Calculated properties

Mg<sub>2</sub>Ga (space group Pnma, #62) by DFT-r2SCAN -> mean atomic volume 19.8 Å³/atom [measured: Mg2Ga (P-62c): volume 20.15 Å³/atom (diffraction)]